Calculated properties

Al3Ag [Pm-3m]; GGA-PBEsol; elastic constant C44: 14.37 GPa; Poisson's ratio (Hill average): 0.382; longitudinal speed of sound in a polycrystal: 5.066 km/s; transverse speed of sound in a polycrystal: 2.211 km/s; elastic Debye temperature: 292.5 K
ZrWC [P3m1], on the lattice of TiWC; PET-OMat-S (machine-learned potential); elastic constant C44: 106.0 GPa; Poisson's ratio (Hill average): 0.362; longitudinal speed of sound in a polycrystal: 6.398 km/s; transverse speed of sound in a polycrystal: 2.972 km/s; elastic Debye temperature: 427.4 K
Ga2TeSe [P-6m2]; rVV10 (remark: doubtful); elastic constant C44: 10.27 GPa; Poisson's ratio (Hill average): 0.259
Cd2Zn2S3Se [P3m1]; Stillinger-Weber (force field); elastic constant C44: 36.96 GPa; Poisson's ratio (Hill average): 0.265; longitudinal speed of sound in a polycrystal: 5.085 km/s; transverse speed of sound in a polycrystal: 2.876 km/s; elastic Debye temperature: 334.5 K
hcp Au [P63/mmc]; PET-OMat-S (machine-learned potential); elastic constant C44: 14.93 GPa; Poisson's ratio (Hill average): 0.453; longitudinal speed of sound in a polycrystal: 2.861 km/s; transverse speed of sound in a polycrystal: 0.840 km/s; elastic Debye temperature: 108.8 K; vs experiment: Au (Fm-3m): longitudinal speed of sound = 3.291 km/s (298 K, quasi-isotropic), transverse speed of sound = 1.2 km/s (approximate); Au (phase not stated): Poisson's ratio = 0.42 (form not known), Debye temperature = 165 K (limit as T approaches 0 K)
MnCo3PbGa3 [R3]; MACE-MPA-0 (machine-learned potential) (remark: doubtful: it relaxed to a cell whose proportions differ from the given one's by over 8%); elastic constant C44: 48.67 GPa; Poisson's ratio (Hill average): 0.351; longitudinal speed of sound in a polycrystal: 4.064 km/s; transverse speed of sound in a polycrystal: 1.947 km/s; elastic Debye temperature: 267.0 K
TiSiC2 [P3m1]; PET-MAD-S 1.6 (machine-learned potential); elastic constant C44: 74.01 GPa; Poisson's ratio (Hill average): 0.257; longitudinal speed of sound in a polycrystal: 9.561 km/s; transverse speed of sound in a polycrystal: 5.470 km/s; elastic Debye temperature: 798.8 K
PtGe [Pm-3m]; GGA-PBE; elastic constant C44: 5.01 GPa; Poisson's ratio (Hill average): 0.473; longitudinal speed of sound in a polycrystal: 3.330 km/s; elastic Debye temperature: 100.9 K; vs experiment: PtGe (orthorhombic MnP-type, Pnma): Debye temperature = 274 K (ceramic, calorimetric, low-temperature specific heat fit below 6 K)
ZnGe2SnO5 [P3m1]; rVV10; elastic constant C44: 4.09 GPa; Poisson's ratio (Hill average): 0.377
Fe [Fm-3m]; SCAN (remark: doubtful); elastic constant C44: 320.5 GPa; Drude plasma energy (mean over directions): 8.485 eV; resistivity times mean free path, ρλ (mean over directions): 3.166 10⁻¹⁶ Ω m²; Poisson's ratio (Hill average): 0.245; longitudinal speed of sound in a polycrystal: 8.232 km/s; transverse speed of sound in a polycrystal: 4.782 km/s; vs experiment: Fe (Im-3m): plasma energy = 4.1 eV, Poisson's ratio = 0.29 (polycrystal, 295 K), longitudinal speed of sound = 5950 m/s (298 K, electrolytic iron), transverse speed of sound = 3224 m/s, or 3.224 km/s (293 K)
Ba2SrO3 [P-3m1]; rigid-ion Morse (force field); elastic constant C44: 49.23 GPa
MoSeTe [R3m]; SevenNet-0+D3(BJ) (machine-learned potential); elastic constant C44: 10.87 GPa; Poisson's ratio (Hill average): 0.340
WC-type NbN [P-6m2]; PET-MAD-S 1.6 (machine-learned potential); elastic constant C44: 197.8 GPa
Cs2CuPBr6 [P4/mmm]; SevenNet-l3i5 (machine-learned potential); elastic constant C44: 11.93 GPa; Poisson's ratio (Hill average): 0.247; longitudinal speed of sound in a polycrystal: 3.048 km/s; transverse speed of sound in a polycrystal: 1.767 km/s; elastic Debye temperature: 185.5 K
W6RhPt [P4/mmm]; MACE-MPA-0 (machine-learned potential); elastic constant C44: 92.42 GPa; Poisson's ratio (Hill average): 0.384; longitudinal speed of sound in a polycrystal: 4.501 km/s; transverse speed of sound in a polycrystal: 1.950 km/s; elastic Debye temperature: 262.5 K
L10 TiGa [P4/mmm]; PET-OMAD-S (machine-learned potential); elastic constant C44: 99.81 GPa; Poisson's ratio (Hill average): 0.272; longitudinal speed of sound in a polycrystal: 5.505 km/s; transverse speed of sound in a polycrystal: 3.080 km/s; elastic Debye temperature: 412.9 K